DSH run on ordered Sc0.2In0.4Al0.2Ga0.2N (No. 8) finished: calculated bandgap = 2.78 eV
HSE06 run on TiVO4 (No. 2), S incorporated on the O sublattice (site 3 of 4), site fraction 1/24 finished: calculated energy of the lowest unoccupied state relative to the highest occupied state = 2.427 eV, net spin magnetic moment per cell = 6 Bohr magnetons, max. atomic spin moment ms = 0.791 Bohr magnetons
HISS run on (100)-oriented MgSnN2 surface (No. 33), d_slab = 8.9 Å finished: calculated Eg (direct) = 1.850 eV; vs experiment: bulk MgSnN2 (alloy, Fm-3m): band gap = 2.3 eV
HISS run on (100)-oriented TlSe-type In0.5Ga0.5Te surface, d_slab = 8.3 Å finished: electron affinity = 4.82 eV
HISS+SOC run on (11-20)-oriented ordered In0.5Ga0.5P surface (No. 166), d_slab = 8.0 Å finished: calculated bandgap = 1.68 eV; vs experiment: bulk In0.5Ga0.5P (alloy, F-43m): band gap = 1.9 eV (298 K, direct, random alloy (disordered Ga/In))
HSE06 run on LaIrZn (P-6m2), (11-20) surface, 4.3 Å film finished: work function Φ = 2.88 eV
LDA run on (110)-oriented Nb4Ru5Zn surface (No. 123), d_slab = 8.9 Å finished: work function Φ = 4.38 eV
HSE06 run on NaInTiF6 (P312), Cl substituting for F, 1 in 18 (remark: doubtful: two programs disagree under PBEsol) finished: c-axis lattice parameter = 5.882 Å, lattice volume change on a per-atom basis = 3.967 %
vdW-DF-C09 run on YMn2Si2 (I4/mmm), (100) surface, 3.8 Å film finished: mean density of states in a window of roughly ±0.2 eV centred on EF = 0.841 states/eV per atom, max. atomic spin moment ms = 2.743 Bohr magnetons
HSE06 run on La2PdZnAs2O2 (No. 115), neutral Pd antisite on the As site, simulation box of 32 atoms finished: mean density of states in a window of roughly ±0.4 eV centred on EF = 0.277 states/eV per atom
LDA run on YGaGe (P3m1) finished: mean density of states in a window of roughly ±0.2 eV centred on EF = 0.157 states/eV per atom, mean Fermi velocity ⟨vF⟩ = 5.496 10⁵ m/s
r2SCAN run on SrPd3CuB (No. 191), In incorporated on the Pd sublattice, site fraction 1/18 finished: lattice parameter a = 5.585 Å, c-axis lattice parameter = 7.250 Å, average distance from the impurity site to the 2 nearest atoms = 2.545 Å, lattice volume change on a per-atom basis = 1.606 %
r2SCAN run on SnSi2Ge3 (No. 4), Bi incorporated on the Sn sublattice, site fraction 1/4 finished: calculated energy of the lowest unoccupied state relative to the highest occupied state = 0.000 eV
PBEsol run on WRh, thin film exposing the (110) face, ~8 Å thick ({100} of the parent cubic lattice), outermost Rh replaced by Ni finished: work function Φ = 4.41 eV
PBEsol run on Sn5Ge5Si2 (Pm), Bi substituting for Ge (next to 1 Ge and 3 Sn), 1 in 10 (remark: doubtful) finished: ΔE_sub = 0.73 eV
HLE17 run on (10-11)-oriented HfCu2 surface (No. 191), d_slab = 6.7 Å finished: work function Φ = 4.32 eV